Simulation summary

[HSE06] Pt3Zr5 (P63/mcm), Mo_Zr (8-fold site), site fraction 1/20: average DOS within approximately ±0.4 eV of the Fermi level = 0.609 states/eV per atom
[HSEsol] Ga5Sr (P6/mmm): average DOS within approximately ±0.2 eV of the Fermi level = 0.376 states/eV per atom
[PBEsol+DMFT] Ta5Ru (P4/mmm): largest local d moment surviving at long times in the paramagnet = 0.000 μ_B, maximum short-time (τ = 0) d-shell moment = 1.508 μ_B, quasiparticle mass enhancement = 1.015
[HISS+SOC] (001) Lu2Te3 surface (Fddd), film 6.3 angstroms in thickness: theoretical E_g (direct) = 2.001 eV
[HSE06] (001) orthorhombic NbCaO3 surface, film 5.5 angstroms in thickness: average DOS within approximately ±0.2 eV of the Fermi level = 0.301 states/eV per atom
[rVV10] GaSF (R3m): hole conductivity effective mass (directional harmonic mean) = 1.569 m_0
[r2SCAN-L] Fe2Ru2V3 (R-3m): total magnetic moment per atom = 0.6 μB per atom
[r2SCAN] (10-10) AlSiO3 surface (P-31m), film 4.1 angstroms in thickness: theoretical bandgap energy = 3.7 eV
[OFR2] CuPdMg3 (Cmcm), Mg_Cu^×, 30-site supercell, all Δμ = 0 relative to the elemental phases (remark: doubtful: it includes the strain energy of another functional's geometry): defect formation enthalpy ΔH_f = 0.1 eV
[HSE06] (001) InSc2N3 surface (P4/nmm), film 13.6 angstroms in thickness: E_vac − E_CBM = 3.4 eV
[SG4] Cd2Hg2ZnSe5 (I-4m2): bulk modulus = 53 GPa
[r2SCAN-L] Hf7C2N5 (I4/mmm), Mo_Hf (site 3 of 4), 7.14% Mo doping: average DOS within approximately ±0.4 eV of the Fermi level = 0.288 states/eV per atom
[r2SCAN] ScZr2Zn6 (P6/mmm): cell parameter a = 7.421 Å, length of lattice vector c = 3.218 Å, density = 6.704 g cm⁻³, average nearest-neighbor distance = 2.631 Å, minimum atomic pair distance r_min = 2.470 Å
[N12] Ga3WHf2 (R-3m): atomic volume = 17 A^3/atom
[r2SCAN] Pt4SrAs6 (C2/c): cell parameter a = 8.640 Å, b-axis length = 8.372 Å, length of lattice vector c = 12.04 Å; vs observed: a = 8.582 Å (X-ray diffraction, on the paper's own axes)
[PBEsol] In2TlRbCl4 (P2/m): theoretical bandgap energy = 1.9 eV
[PBEsol] Rb2AsP2 (Fmmm), Vac_As^×, supercell size: 30 atoms (remark: doubtful: the moment doesn't fit the electron count, so bands are partly filled on this k-mesh): total magnetic moment per cell = 0.704 μ_B, largest local spin magnetic moment μ_spin = 0.083 μ_B
[PBEsol] rock-salt InAs (Fm-3m), Ag substituting for In, 1 in 16 (remark: doubtful): ΔE_sub = 0.7 eV
[r2SCAN] RhIr2Mo (Cmcm), Mn_Rh, site fraction 1/8: ΔE_sub = 0.4 eV
[vdW-DF2] VMoTe4 (Cm), 2D form, 1-layer slab (remark: doubtful): average DOS within approximately ±0.2 eV of the Fermi level = 0.486 states/eV per atom
[PBEsol] cotunnite (PbCl2) (Pnma), (110) facet, film 3.6 angstroms in thickness: surface energy γ = 0.2 J/m^2
[revM06] tetragonal CdCu2GeSe4, Hg_Cd, site fraction 1/5: theoretical width of the largest electronic gap close to E_F = 2.611 eV, theoretical ε(lowest unoccupied) − ε(highest occupied) = 2.611 eV; vs observed: undoped CdCu2GeSe4 (α, stannite type, I-42m): band gap 1.29 eV
[r2SCAN] LaCuNiGe2 (P4/nmm), (100) surface, 6.3 Å film: average nearest-neighbor distance = 2.526 Å, slab thickness between the outermost nuclei = 4.486 Å, minimum atomic pair distance r_min = 2.318 Å
[r2SCAN+rVV10] Nb2AlC MAX phase (P63/mmc): theoretical bandgap energy = 0.0 eV; vs observed: band gap 0 eV (MAX phase, a metal, no gap)